Rh3Re (space group P6_3/mmc) was studied in HISS+SOC, where its computed band gap equals 0.00 eV. Within hybrid DFT (HSE06), Mg2SSe (space group R-3m) (under an applied pressure of 2.5 GPa) is found to have a computed band gap of 2.94 eV. Within hybrid DFT (HSE06), Bi4O7 (space group P-1) is found to have a computed band gap of 2.19 eV. Experiment gives it a band gap of 1.89 eV (optical gap quoted from earlier work). Within hybrid DFT (HSE06), Cu3Au3Ti2ZrHf3 (space group Cmm2) (-1.2% uniaxial strain parallel to [001]) is found to have a computed band gap of 0.00 eV.